DFT results

According to MACE-MPA-0+D3(BJ) (machine-learned potential), LaLuCu2O2Te2 (P4mm) has a C44 of 9.48 GPa, a VRH Poisson's ratio of 0.353, a polycrystalline P-wave velocity of 3.399 km s⁻¹, a transverse sound velocity vt of the polycrystalline aggregate of 1.618 km s⁻¹ and a θD from elastic constants of 204.5 K.
According to r2SCAN+rVV10, FeNiCo2Ge8 (Immm) has a N(E) within ~0.4 eV of EF of 0.403 states/eV per atom.
At the LDA level, ScRhCu4 (F-43m) shows an enthalpy of formation of -0.3 eV/atom.
According to HSE06, Nb2AgC (R-3m) has an enthalpy of formation of -0.3 eV/atom.
At the PET-OMat-S (machine-learned potential) level, D019 Ni3In (uniaxially strained by -0.8% along [1-100]) shows a strain energy of 0.363 meV atom⁻¹ and a uniaxial normal stress (compression negative) of -1.109 GPa.
At the B3LYP level, Ge5S2Te3 (Cm) shows a calculated energy band gap of 1.3 eV.
According to r²SCAN, W2Mo2GeSi7 (P4mm) has an enthalpy of formation of -0.3 eV/atom.
At the r²SCAN level, Hg2Cd2Se3Te (Pm) (-0.75% biaxial strain in the (100) plane) shows a maximum first-shell bond length around selenium of 2.695 angstrom and a strain component in the direction normal to (100) of 0.649 %.
At the vdW-DF-C09 level, Y3Au3Ag3AlGa2 (Imm2) (remark: doubtful: it includes the strain energy of another functional's geometry) shows an enthalpy of formation of -0.6 eV/atom.
At the DD-RSH-CAM level, Ba5SSe4 (Immm) shows a calculated energy band gap of 3.5 eV.
According to PET-OMAD-S (machine-learned potential), V2MoSi (P42/mmc) (remark: without LO-TO splitting) has a highest Γ-point phonon frequency of 383 1/cm.
According to LDA, Sb2Se2Te (R3m) (uniaxial [0001] strain of +1%, laterally clamped) has a calculated Eg^dir of 0.342 eV.
According to r²SCAN, AuIn5 (P4/mmm) has an enthalpy of formation of -0.1 eV/atom.
At the HSE06 level, HfIr2In (Fm-3m) shows a calculated energy band gap of 0.0 eV.
According to r²SCAN, hafnium diarsenide (P4/nmm) (remark: without LO-TO splitting) has a highest Γ-point phonon frequency of 214 1/cm.
At the r2SCAN+D3(BJ)-ATM level, Rb2PdF3Cl (Amm2) shows an enthalpy of formation of -2.2 eV/atom.
According to r²SCAN, HfGa2Al (I4/mmm) has a N(E) within ~0.2 eV of EF of 0.267 states/eV per atom, a ⟨vF⟩ of 7.644 10⁵ m/s, an intraband plasma frequency ωp (isotropic average) of 5.291 eV, an ωp (basal plane) of 5.366 eV, a Drude plasma frequency for light polarized along c of 5.140 eV and a (ρλ)_avg over directions of 15.16 10⁻¹⁶ Ω m².
At the SevenNet-l3i5 (machine-learned potential) level, ilmenite-type sodium niobate ((0001) in-plane biaxial strain of +1%) shows a mean atomic volume of 14 Å³ per atom. Measurements on unstrained NaNbO3 (R-3) find a volume of 12.83 Å³/atom (diffraction).
At the r²SCAN level, CaLaSbTe (R3m) shows a calculated energy band gap of 0.7 eV.
At the HSE06 level, Zr2CO (P4mm) (on the lattice of Zr2CN) shows a N(E) within ~0.4 eV of EF of 0.262 states/eV per atom.
At the HSE06 level, Rb2NaInI4 (P2/m) (-1.5% biaxial strain in the (100) plane) shows a calculated energy band gap of 3.5 eV.
At the optPBE-vdW level, Y3RuNi2 (P4/mmm) shows a N(E) within ~0.2 eV of EF of 0.559 states/eV per atom.
According to HISS, Ag2TeS3 (Cc) has a calculated Eg^dir of 2.294 eV.
At the PBEsol level, Ru7Rh (Fm-3m) shows a mean atomic volume of 13 Å³ per atom.
According to PBEsol, W4C3 (I4/mmm) has a mean atomic volume of 11 Å³ per atom.
According to SevenNet-0 (machine-learned potential), Ba2LaRuO6 (R-3) (remark: not the ground state) has an enthalpy of formation of -2.4 eV/atom.
At the PBEsol level, MnFeZn4 (P4/mmm) (remark: without LO-TO splitting) shows a highest Γ-point phonon frequency of 253 1/cm.
At the PBEsol on HSE06 bands + spin-orbit coupling level, half-Heusler ScPdSb (F-43m) ((001) in-plane biaxial strain of +0.5%) shows a direction-averaged μe at room temperature of 98.61 cm²/(V s), an average electron mobility μe parallel to the strain plane at room temperature of 115.2 cm²/(V s), a μn (300 K, normal to strain plane) of 65.45 cm²/(V s), an isotropically averaged hole mobility (T = 300 K) of 623.7 cm²/(V s), a μp (∥ strained plane, avg., 300 K) of 631.2 cm²/(V s) and a mobility of holes along the normal to the strained plane at room temperature of 608.7 cm²/(V s).
At the AM05 level, BeCdSn2Sb2As2 (Fmm2) shows a N(E) within ~0.4 eV of EF of 0.131 states/eV per atom.
According to BEEF-vdW, NbSnS2Se2 (P-6m2) has a mean atomic volume of 24 Å³ per atom.
According to PET-OMat-S (machine-learned potential), BaCaAg2Te2F2 (P4mm) (at 3 GPa) has a mean atomic volume of 22 Å³ per atom.
According to LDA, Sc2ZnIn (P4/mmm) has a mean atomic volume of 19 Å³ per atom.